Simulation summary

Al1 Ga2 Sb3 [I-4m2]; PET-OMat-S (machine-learned potential); K_0 47 GPa
MnI2 [C2/m], -1.6% uniaxial strain along [010]; DFT (LDA); mean atomic volume 30.7 Å³ per atom
Al2 Lu1 O6 Y1 [P-3m1]; DFT (PBE); length of lattice vector a 3.418 Å; unit cell dimension c 11.48 Å; crystallographic density D_x 5.914 g/cm^3; average distance from each atom to its closest neighbor 1.938 Å; shortest center-to-vertex distance in the O coordination polyhedron 1.827 Å; distance from oxygen to the furthest atom in its first coordination sphere 1.974 Å
Ni1 Sc1 [Pm-3m], -3% biaxial strain in the (001) plane; DFT (r2SCAN) (remark: doubtful: the k-mesh, or the interpolation on it, may be too coarse); DOS within ~0.2 eV of E_F 0.618 states/eV per atom
InAl2N3 [P3m1], -4.5% biaxial strain in the (0001) plane, other dimensions held; PBE0@PBE; calculated VBM–CBM gap 2.95 eV
O4 Si1 Zr1 [P-3m1]; DFT (PBE) (remark: doubtful); enthalpy of formation -2.83 eV per atom; vs lab value: O4 Si1 Zr1 (phase not stated): formation enthalpy = -2022.1 kJ/mol (298 K)
Al2 Ga1 N4 Sc1 [Cm]; PET-MAD-S 1.6 (machine-learned potential); mean atomic volume 11.6 Å³ per atom
Se2 Zr1, freestanding sheet; DFT (PBE); average distance from each atom to its closest neighbor 2.702 Å; height difference Δz between the highest and lowest atoms 3.165 Å; length of lattice vector a 3.793 Å; average nearest-neighbor distance at the 6-coordinate Zr site 2.702 Å
WRu3 [R-3m]; r2SCAN+rVV10 (remark: doubtful: it includes the strain energy of another functional's geometry); enthalpy of formation 0.42 eV per atom
Bi2 Mg1 Ni2 Ti1 [R3m], -2% biaxial strain in the (0001) plane; DFT (PBEsol); mean atomic volume 18.3 Å³ per atom
Eu1 Mg2 Sb2 [P-3m1]; DFT (PBE) (remark: doubtful); DOS within ~0.2 eV of E_F 0.360 states/eV per atom; spin polarization near E_F 90.37 %
MgZn2Te3 [P3m1]; DFT (r2SCAN); enthalpy of formation -0.71 eV per atom
In2 S1 Se1 [P-6m2]; DFT (LDA); electron band mass 0.09 mₑ
cubic YSn3; DFT (PBEsol); Fermi velocity averaged over the Fermi surface 7.185 10⁵ m/s
Cl2 Cs1 Rb1 [P4/mmm], +2% biaxial strain in the (001) plane; PET-MAD-S 1.6 (machine-learned potential); mean atomic volume 34.1 Å³ per atom
Al2 Ga2 Ge1 O8 [Cm]; DFT (PBE); electron band mass 0.33 mₑ
rutile HfO2; optB86b-vdW (remark: without LO-TO splitting); highest optical phonon frequency at Γ 795 cm^-1; vs lab value: HfO2 (P21/c): highest zone-centre phonon = 773 cm⁻¹ (Raman scattering)
Ge1 Si1 [P-6m2], -1.5% biaxial strain in the (10-10) plane, other dimensions held; Tersoff (force field) (remark: without LO-TO splitting); highest optical phonon frequency at Γ 526 cm^-1; vs lab value: Si0.5Ge0.5 (diamond-type random alloy, Fd-3m): highest zone-centre phonon = 490 cm⁻¹ (film, 300 K, Raman scattering)
ZrSnSe4, sheet; DFT (PBEsol); length of lattice vector a 3.716 Å; cell parameter along the b axis 6.667 Å; average distance from each atom to its closest neighbor 2.681 Å; height difference Δz between the highest and lowest atoms 3.195 Å
I1 Te1 Y1, freestanding sheet, on the lattice of BiTeI; DFT (PBEsol); hole eff. mass (directional harmonic avg.) 0.525 mₑ
Ca2 O6 Ta1 V1 [P2_1/m]; PBE+U; enthalpy of formation -3.28 eV per atom
Bi4 Pb7 Se13 [C2/m], -1% uniaxial strain along [100]; DFT (PBEsol); distance from selenium to the furthest atom in its first coordination sphere 3.625 Å; average strain perpendicular to the loading direction 0.352 %
Al1 Lu1 O3 [R3m], -2% biaxial strain in the (0001) plane; DFT (r2SCAN); calculated VBM–CBM gap 4.41 eV
Ga1 In2 N5 Sc2 [R3m]; DFT (r2SCAN); calculated direct band gap 1.925 eV